First-principles data

KMo2AgC2 in P-6m2, neutral Ag vacancy, 24-atom cell
functional: DFT-LDA
near-Fermi-level density of states (DOS, window half-width ≈ 0.4 eV): 0.689 states/eV per atom

Ta5W3 in Im-3m
functional: DFT (PBE)
computed VBM–CBM gap: 0.00 eV

rhombohedral Pb$_2$SSe in R$\bar{3}$m, neutral S monovacancy (VS), 28 atoms per supercell, pure elements as reference
functional: PET-OMat-S (machine-learned potential)
defect formation energy: 2.10 eV

rhombohedral NaLiNb$_2$O$_6$ in R3, neutral O monovacancy (VO) (4-fold site), 40-atom host supercell
functional: DFT (PBEsol)
computed largest energy gap near the Fermi level: 2.777 eV
computed energy of the lowest unoccupied state relative to the highest occupied state: 0.116 eV

tetragonal Zn$_2$SSe in P$\bar{4}$m2, neutral Se on the S site (SeS), 32-atom simulation cell, +3% equibiaxial strain parallel to (001)
functional: DFT (PBE)
average outward movement of the atoms coordinating the defect site: 0.090 Å
max. displacement of host atoms: 0.091 Å

monoclinic Sb$_4$SeTe$_5$ (010) surface in Cm, film thickness 4.2 Å
functional: r2SCAN meta-GGA
computed VBM–CBM gap: 1.51 eV

CdSnPAs in R3m, neutral P vacancy, 28-atom cell, from the pure elements
functional: MACE-MPA-0 (machine-learned potential)
defect formation energy: 0.35 eV

hexagonal boron phosphide in P$\bar{6}$m2
functional: HSE06@PBE
computed minimum direct band gap: 1.244 eV
measured: BP (F-43m): smallest direct gap 4.25 eV (film, photo- and electroreflectance)

orthorhombic WMoO$_6$ in Amm2
functional: DFT (PBE)
cell parameter a: 7.450 Å
length of lattice vector b: 5.559 Å
cell length c: 5.598 Å

rhombohedral aluminum carbide (11$\bar{2}$0) surface, film thickness 8.4 Å
functional: DFT (PBE)
CBM depth below vacuum: 3.78 eV

orthorhombic WRuO$_4$ (100) surface in Cmmm, film thickness 13.5 Å
functional: DFT (PBE)
near-Fermi-level density of states (DOS, window half-width ≈ 0.2 eV): 0.566 states/eV per atom

rock-salt cesium chloride (110) surface in Fm$\bar{3}$m, film thickness 22.5 Å
functional: DFT (PBE)
mean NN distance: 3.471 Å
z$_{max}$ − z$_{min}$ of the slab's atomic positions: 19.81 Å
minimum atomic pair distance r$_{min}$: 3.406 Å